Calculations on SrMg6InGa [#99] with SCAN yield a volume of 24.4 Å³ per atom.

Calculations on CaNiZnAl2 [#107] with PET-OMat-S (machine-learned potential) yield a volume of 18.2 Å³ per atom.

Calculations on Ti6SeO5 [#189] (+2% isotropic strain within the (10-10) plane) with GFN1-xTB (tight binding) yield a volume of 11.9 Å³ per atom.

Calculations on TiSi2-type TiGe2 (-2% isotropic strain within the (100) plane) with r2SCAN+D3(BJ)-ATM yield a volume of 15.1 Å³ per atom. Measurements on unstrained TiGe2 (Fddd) find a volume of 15.97 Å³/atom (diffraction).

Calculations on PbGe13 [#119] with r2SCAN yield a volume of 24.0 Å³ per atom.

Calculations on TiAuZnSn [Pmmm] with SG4 yield a volume of 17.0 Å³ per atom.

Calculations on LaIr2B2N [#69] with HISS yield a volume of 12.5 Å³ per atom.

With MACE-MPA-0 (machine-learned potential), we obtain for Mg2ZnC3N6 [C2/m] (at 4 GPa) a volume of 11.0 Å³ per atom.

With HISS, we obtain for NbPd2Pt [#123] a volume of 15.2 Å³ per atom.

With r2SCAN, we obtain for MoP [#63] a volume of 14.0 Å³ per atom. As measured, MoP (P-6m2) has a volume of 14.35 Å³/atom (diffraction).

Calculations on Sr2PtZn [#123] with r2SCAN yield a volume of 26.7 Å³ per atom.

Calculations on Y3BiO [#221] with HSE12s yield a volume of 21.9 Å³ per atom.

With r2SCAN+D3(BJ)-ATM, we obtain for AgGeNO [#26] a volume of 14.7 Å³ per atom.

Calculations on Na2InGaTe4 [I-4] (at 8 GPa) with r2SCAN+SOC yield a volume of 27.2 Å³ per atom.

With LDA, we obtain for TiTa2Si2 [P4/mbm] a volume of 14.8 Å³ per atom.

Calculations on SrPdH6 [R-3m] with PBEsol yield a volume of 9.9 Å³ per atom.